DFT results

At the PBEsol+DMFT level, a Mn-for-Mg substitution (Mn_Mg) (site 1 of 3) in wadsleyite (Mg2SiO4) (1-in-8 replacement) shows a largest long-lived d-shell local moment in the paramagnetic state of 4.831 μB and a largest instantaneous d-shell magnetic moment of 4.847 μB.
According to MACE-MPA-0 (machine-learned potential), orthorhombic SrCa3Ag3Pd (Pmm2) has a G_Hill of 16.38 GPa, a modulus of elasticity (Hill average) of 42.08 GPa, a highest Gamma-point phonon wavenumber of the calculated cell of 168.6 1/cm, a formation energy referenced to the P4/mmm phases of SrCa3Pd4 and SrCa3Ag4 of 2.157 meV per atom, a Voigt-Reuss-Hill Poisson ratio ν_VRH of 0.284 and a polycrystalline longitudinal sound velocity of 3.264 km/s.
According to SevenNet-l3i5 (machine-learned potential), MnCr2WO8 (Cmmm) has a cell volume per atom of 10.7 Å³/atom.
According to AM05, a neutral Zn vacancy (V_Zn) (next to 4 Hf and 4 Zn) in cubic HfPdZn2 (F-43m) (supercell size: 32 atoms, reference: pure elements) (remark: doubtful: it includes the strain energy of another functional's geometry) has a formation energy E_f of 1.23 eV.
Measurements on ZrO2 (P21/c) find a volume of 11.73 Å³/atom (298 K, diffraction). At the r²SCAN level, ZrO2 (C2/m) shows a cell volume per atom of 14.9 Å³/atom.
At the LDA level, the (10-11) rhombohedral In8GaSn6 surface (R-3) (d_slab = 13.6 Å) shows a DOS near E_F (about ±0.2 eV) of 0.440 states/eV per atom.
At the HSE06 level, a slab model of the (110) surface of ScAuZnAl (t ≈ 9 Å, outermost Zn atoms replaced with Li) shows a DOS near E_F (about ±0.2 eV) of 0.433 states/eV per atom.
At the PET-OMAD-S (machine-learned potential) level, tetragonal Ba4Sr4Ca5 (I4/m) (remark: without LO-TO splitting) shows a maximum zone-center phonon frequency (no LO-TO splitting) of 123 1/cm.
According to PBEsol, a neutral Ge vacancy (V_Ge) (site 1 of 3) in tetragonal La2Ir3RhGe4 (P-4m2) (30-atom simulation cell) has a DOS near E_F (about ±0.4 eV) of 0.585 states/eV per atom.
At the HSE03 level, tetragonal Ba2SrMgO (P4/mmm) shows a DOS near E_F (about ±0.4 eV) of 0.697 states/eV per atom.
According to PBEsol, a Ti-for-Nb substitution (Ti_Nb) in cubic NbV2 (Fd-3m) (1-in-8 replacement) has a substitutional energy of 0.31 eV.
According to r²SCAN, a slab model of the (110) surface of IrCoCuAl (t ≈ 8 Å, outermost Al atoms replaced with Ni) has a DOS near E_F (about ±0.2 eV) of 0.624 states/eV per atom, a spin polarization near the Fermi level of -46.90 % and a largest on-site spin moment of 2.096 μB.
According to HSE06, a neutral In-on-Al antisite (site 2 of 3) in Sr2Zn3InAl4 (P-4m2) (30-atom cell, from the pure elements) (remark: doubtful: it includes the strain energy of another functional's geometry) has a formation energy E_f of -0.07 eV.
According to WC, Li substituting for V in ZnV2O4 (I41/amd) (1 in 8) (remark: doubtful: it includes the strain energy of another functional's geometry) has a substitutional energy of -0.38 eV.
At the r²SCAN level, an I-for-Se substitution (I_Se) in rhombohedral Y2Ga2Se (R-3m) (1-in-7 replacement) shows an a of 4.120 Å, a unit-cell edge length c of 23.13 Å, an average nearest-neighbor distance at the 6-coordinate dopant site of 3.125 Å and a relative change in mean atomic volume of 1.618 %.
According to r2SCAN+SOC, La12PdAuIn4 (P-62m) has a cell volume per atom of 32.0 Å³/atom.